{"formula": "Mn3Co20C6 (manganese cobalt carbide)", "sg": "Fm-3m, cubic", "xc": "PBE", "formation energy [eV per atom]": 0.10}
{"formula": "β-GaS", "case": "initially P63/mmc", "xc": "r2SCAN+D3(BJ)", "theoretical direct gap Eg,dir [eV]": 2.285, "observed": "smallest direct gap = 3.1 eV (hexagonal layered)"}
{"formula": "4H-SnS2", "case": "under biaxial strain of +0.8% in the (0001) plane", "xc": "GW (G0W0@PBE)", "theoretical direct gap Eg,dir [eV]": 2.215, "observed": "unstrained SnS2 (CdI2 type (C6), P-3m1): smallest direct gap = 2.88 eV (direct transition, optical absorption)"}
{"formula": "TaNb3Se6 (tantalum niobium selenide)", "sg": "Pm, monoclinic", "case": "under biaxial strain of +1% in the (001) plane", "xc": "GFN1-xTB (tight binding)", "electronic density of states near the Fermi level (within about 0.2 eV) [states/eV per atom]": 0.861, "E_strain [meV per atom]": 1.261, "average in-plane stress (tensile positive) [GPa]": 0.835}
{"formula": "RuNiGe2 (ruthenium nickel germanide)", "sg": "P2_1/m, monoclinic", "xc": "PBE", "electronic density of states near the Fermi level (within about 0.2 eV) [states/eV per atom]": 0.409}
{"formula": "B3 ZrC", "xc": "LDA", "theoretical direct gap Eg,dir [eV]": 0.468}
{"formula": "layered LiCrO2", "xc": "PBEsol", "remark": "not the ground state", "theoretical E_gap [eV]": 0.86}
{"formula": "NbRu3O8 (niobium ruthenium oxide)", "sg": "Cmmm, orthorhombic", "case": "-4.5% uniaxial deformation along [100]", "xc": "MACE-MPA-0 (machine-learned potential)", "cell volume per atom [Å³ per atom]": 11.1}
{"formula": "Y2SSe2", "sg": "P-6m2, hexagonal", "xc": "MACE-MPA-0 (machine-learned potential)", "formation energy [eV per atom]": -1.71}
{"formula": "In2Te3 (indium telluride)", "sg": "Cc, monoclinic", "case": "in the Ga2Te3 lattice", "xc": "AM05", "theoretical E_gap [eV]": 0.21, "observed": "unstrained In2Te3 (α, F-43m): band gap = 1.1 eV (298 K)"}
{"formula": "rhombohedral BaTiO3", "xc": "GW (G0W0@PBE)", "remark": "doubtful: the step to a band edge, which was taken from another method's bands, may not hold here", "theoretical E_gap [eV]": 3.92, "observed": "BaTiO3 (P4mm): band gap = 3.1 eV (bulk)"}
{"formula": "Pt2Si", "sg": "Pnnm", "xc": "r2SCAN", "electronic density of states near the Fermi level (within about 0.4 eV) [states/eV per atom]": 0.381}
{"formula": "InGaN2 (indium gallium nitride)", "sg": "P3m1, trigonal", "case": "under biaxial strain of -1.5% in the (11-20) plane", "xc": "revPBE+D3(BJ)", "conduction-band effective mass [m0]": 0.06}
{"formula": "InGa2Al3N6 (indium gallium aluminum nitride)", "sg": "Cm, monoclinic", "xc": "PBE", "lattice parameter a [Å]": 11.86, "b-axis length [Å]": 3.224, "c-axis lattice parameter [Å]": 7.695, "density ρ [g/cm³]": 4.900, "average nearest-neighbour interatomic distance [Å]": 1.932, "lattice parameter β (conventional cell) [deg]": 105.1}
{"formula": "TaMnSi (tantalum manganese silicide)", "sg": "P-62m, hexagonal", "xc": "PBEsol", "electronic density of states near the Fermi level (within about 0.2 eV) [states/eV per atom]": 0.598, "spin polarization around the Fermi energy [%]": 38.68, "largest atomic spin magnetic moment [μB]": 0.644}
{"formula": "NaNO2", "sg": "Imm2", "case": "+1.6% uniaxial strain along [010], other dimensions held", "xc": "r2SCAN", "conduction-band effective mass [m0]": 2.91}
{"formula": "anatase (TiO2)", "case": "under biaxial strain of -2% in the (110) plane", "xc": "r2SCAN+rVV10", "remark": "doubtful", "hole effective mass mh* harmonically averaged over directions [m0]": 1.408, "observed": "unstrained TiO2 (anatase, I41/amd): hole mass = 0.8 m_e (298 K)"}
{"formula": "La-Zn compound LaZn2", "sg": "Imma, orthorhombic", "case": "pressurized to 6 GPa", "xc": "PBE", "theoretical E_gap [eV]": 0.00}
{"formula": "L21 Ni2MgSn", "xc": "SevenNet-l3i5 (machine-learned potential)", "cell volume per atom [Å³ per atom]": 14.6, "observed": "volume = 14.17 Å³/atom (diffraction)"}
{"formula": "W2MoReSe8 (tungsten molybdenum rhenium selenide)", "sg": "P3m1, trigonal", "case": "pressurized to 6 GPa", "xc": "PBE+D3(BJ)", "volume change [%]": -8.020}
{"formula": "MgCdHg3ZnTe6", "sg": "P1, triclinic", "case": "+3.6% uniaxial deformation along [010]", "xc": "HSE06@PBE", "theoretical E_gap [eV]": 0.77}
{"formula": "GaAl3O6 (gallium aluminum oxide)", "sg": "R3, rhombohedral", "case": "-1% uniaxial deformation along [11-20]", "xc": "PBEsol", "average lateral strain [%]": 0.265}
{"formula": "gamma-CuBr", "sg": "F-43m", "xc": "HSE06", "theoretical direct gap Eg,dir [eV]": 2.135, "observed": "band gap = 3.05 eV (zinc blende, 298 K)"}
{"formula": "SnSiO4", "sg": "P2_1, monoclinic", "xc": "HSE06@PBE", "theoretical direct gap Eg,dir [eV]": 4.289}